Simulation summary

DD-r2SCANH with spin-orbit coupling run on Ag₂KPS₄ in I-42m, tetragonal, geometry: r2SCAN finished: calculated least direct gap = 3.27 eV
SCAN run on orthorhombic ZrCaO₃ in Pnma, orthorhombic finished: lattice constant a = 5.766 Å, lattice constant b = 7.996 Å, lattice constant c = 5.574 Å [observed: a = 5.759, b = 8.007, c = 5.583 Å (diffraction, on the paper's own axes)]
BEEF-vdW run on YBCO (Ba2YCu3O7) finished: bulk modulus = 102 GPa [observed: bulk modulus = 103 GPa (oxygen-deficient O7-δ, high-pressure X-ray diffraction)]
optB88-vdW run on vacancy-ordered double perovskite SnRb₂Br₆ in Fm-3m, cubic finished: lattice constant a = 10.659 Å [observed: a = 10.678 Å (powder X-ray diffraction)]
PBE0 run on Ru2TiGe in Fm-3m finished: volume = 13.6 Å³ per atom
PBEsol run on C14 ScFe2 in P63/mmc finished: formation energy = -0.26 eV per atom
r2SCAN+rVV10 run on YCl₃ in C2/m, monoclinic finished: volume = 30.0 Å³ per atom [observed: volume = 31.05 Å³/atom (diffraction)]
BLYP run on hcp Ho finished: elastic constant C33 = 80.4 GPa, elastic constant C44 = 24.9 GPa, elastic constant C66 = 25.0 GPa [observed: C33 = 79.6 GPa (hexagonal, single crystal, 298 K), C44 = 25.9 GPa (295 K, measured values compiled by Hearmon)]
r2SCAN+rVV10 run on β-AlK₃F₆ in I4/m, tetragonal finished: volume = 14.8 Å³ per atom
optB88-vdW run on InPS₄ in I-4, tetragonal finished: formation energy = -0.40 eV per atom
HSE06+D3 run on CoP in Pnma finished: formation energy = -0.51 eV per atom [observed: formation enthalpy = -30 kcal/mol (orthorhombic, 298 K)]
rVV10 run on LiNbO3-type TaLiO₃ finished: calculated band gap = 3.71 eV [observed: band gap = 4.8 eV (powder, UV-vis diffuse reflectance)]
HSEsol run on WTe₂ in Pmn2₁, orthorhombic finished: net magnetic moment = 0.00 μB per atom
r2SCAN0 run on Ir₂Nd in Fd-3m, cubic finished: formation energy = -0.88 eV per atom [observed: formation enthalpy = -203 kJ/mol (give or take 0.016, by direct synthesis calorimetry)]
optB86b-vdW run on BeAl2O4 in Pnma finished: lattice constant a = 9.457 Å, lattice constant b = 5.506 Å, lattice constant c = 4.449 Å [observed: a = 9.404, b = 5.476, c = 4.427 Å (diffraction, on the paper's own axes)]
B3LYP run on CsBa2SnS4Cl in P21/c, on the r2SCAN+rVV10 structure finished: calculated least direct gap = 4.07 eV
r2SCAN run on alpha-Li2IrO3 in C2/m finished: volume = 9.0 Å³ per atom
PBEsol run on Pb₂O₃ in P2₁/c, monoclinic finished: formation energy = -1.00 eV per atom [observed: formation enthalpy = -491.7 kJ/mol (298 K)]
r2SCAN run on CeNaP₂Se₆ in P2₁/c, monoclinic finished: lattice constant a = 12.307 Å, lattice constant b = 7.752 Å, lattice constant c = 11.791 Å, cell angle β = 112.16 degrees
vdW-DF3-opt2 run on YbNaP₂S₆ in P-1, triclinic finished: lattice constant a = 6.832 Å, lattice constant b = 7.076 Å, lattice constant c = 9.050 Å, cell angle α = 87.88 degrees, cell angle β = 87.33 degrees, cell angle γ = 89.10 degrees
RPBE run on Rb₂In₂Te₆O₁₆ in P-1, triclinic finished: lattice constant a = 5.942 Å, lattice constant b = 8.117 Å, lattice constant c = 11.540 Å, cell angle α = 79.58 degrees, cell angle β = 89.76 degrees, cell angle γ = 73.33 degrees
LDA run on full-Heusler SnVFe₂ finished: volume = 12.6 Å³ per atom [observed: volume = 13.23 Å³/atom (diffraction)]
HSE06+D3 run on Hg₆Cs₂S₇ in P4₂nm, tetragonal finished: calculated least direct gap = 1.55 eV [observed: band gap = 1.63 eV (single crystal, direct, undoped)]
HSE06+D3 run on B11 TiAg in P4/nmm finished: formation energy = -0.05 eV per atom [observed: formation enthalpy = -3.199 kJ/mol (powder, direct synthesis calorimetry)]
PBE+U run on Fe₁₂SrO₁₉ in P6₃/mmc, hexagonal finished: net magnetic moment = 0.62 μB per atom [observed: saturation moment per atom = 0.644 μB (M-type hexagonal ferrite (magnetoplumbite), 0 K)]
HSE06+D3 run on rhombohedral FeBiO₃ finished: calculated least direct gap = 3.48 eV
vdW-DF2 run on EuK₂SiSe₅ in P2₁/c, monoclinic finished: spin moment of Eu = 6.78 μB
LAK run on sphalerite-type CuF finished: lattice constant a = 4.852 Å
PBEsol run on Heusler Co2TiAl in Fm-3m finished: net magnetic moment = 0.24 μB per atom [observed: saturation moment per atom = 0.175 μB (L2_1)]
HSE06 run on ErPO₄ in I4₁/amd, tetragonal (remark: the highest polar mode's) finished: TO phonon at Γ = 1079 cm⁻¹
RPBE run on phenacite-type Zn₂GeO₄ finished: volume = 14.3 Å³ per atom [observed: volume = 13.41 Å³/atom (diffraction)]
r2SCAN+D3 run on cubic CoO in Fm-3m, cubic (remark: D3 may have made this false) finished: lattice constant a = 4.253 Å [observed: a = 4.258 Å (NaCl type, 295 K)]